Cu1 Rh3 Sc4 (P4/mmm, #123), (110) surface plane, 11.2 Å film by DFT-r2SCAN → ⟨dNN⟩ 2.707 Å, slab thickness d between the centres of the outermost atoms 9.168 Å, shortest interatomic distance 2.607 Å
As2 Cl1 F1 Mg2 O8 Pb2 (C2, #5) by DFT-HSE06 (remark: doubtful) → directionally averaged hole effective mass (harmonic mean) 4.431 mₑ
Bi2 Sb4 Te9 (P3m1, #156), point defect V_{Sb}× (site 4 of 4), 45-atom cell by r²SCAN+D3(BJ) → mean outward relaxation of the nearest neighbours around the defect -0.005 Å, largest host-atom relaxation distance 0.140 Å
O1 Sn1 (Pca2₁, #29), freestanding sheet, 1 layer by vdW-DF → directionally averaged hole effective mass (harmonic mean) 1.361 mₑ
Al1 Cu1 Se2 (R3m, #160) by DFT-HSE06 (remark: doubtful) → theoretical lowest direct bandgap 0.223 eV; vs experiment: Al1 Cu1 Se2 (I-42d): band gap = 2.67 eV (295 K)
BaIrRhP2 (I-4m2) by r²SCAN+SOC → DOS within ~0.4 eV of EF 0.524 states/eV per atom
In1 Ir2 Si1 Sr2 (P4mm, #99), point defect Hf_{Sr} (9-fold site), 1 in 8 by DFT (LDA) (remark: doubtful: it includes the strain energy of another functional's geometry) → substitution energy E_sub 0.65 eV
4H-NbSe₂, point defect Zn_{Nb} (site 1 of 3), 6.25% Zn by MS-B86bl (remark: doubtful: the cells may differ in a second way, such as a distortion that only some of them made, so their differences needn't come from the stated change) → DOS within ~0.4 eV of EF 0.639 states/eV per atom
Ge1 In1 S3, point defect Te_{S} in a sheet, 16.7% Te by DFT-PBEsol → theoretical width of the largest electronic gap close to EF 1.367 eV, theoretical HOMO-LUMO energy gap ΔEHL 1.367 eV
P (P3̄m1, #164) by r²SCAN+D3(BJ) (remark: doubtful: it relaxed to a cell whose proportions differ from the given one's by over 8%) → average volume per atom 21.1 Å^3/atom; vs experiment: P (Cmce): volume = 19.03 Å³/atom (293 K, diffraction)
Cd6 S5 Se1 (P2/m, #10), point defect Br_{S} (site 3 of 3), 1 in 10 by DFT-PBEsol → DOS within ~0.4 eV of EF 0.076 states/eV per atom
CrB-type TaB by vdW-DF-cx → DOS within ~0.4 eV of EF 0.210 states/eV per atom
CrAu8Ag2 (P-1) by OFR2 (remark: not the ground state) → net spin moment 0.36 Bohr magnetons per atom
Sc4Cu2ZnAl (R-3m) by DFT-HSE06 → DOS within ~0.2 eV of EF 0.511 states/eV per atom
B4 Fe1 Hf1 (Cmmm, #65) by DFT-PBEsol → θD from the mean sound velocity 778.8 K
ordered Ga₀.₂₅Al₀.₇₅As (R3m, #160) by DFT-r2SCAN → theoretical width of the largest electronic gap close to EF 1.625 eV, theoretical HOMO-LUMO energy gap ΔEHL 1.625 eV; vs experiment: Ga0.25Al0.75As (alloy, F-43m): band gap = 2.0 eV (300 K, indirect, Schottky barrier photoresponse)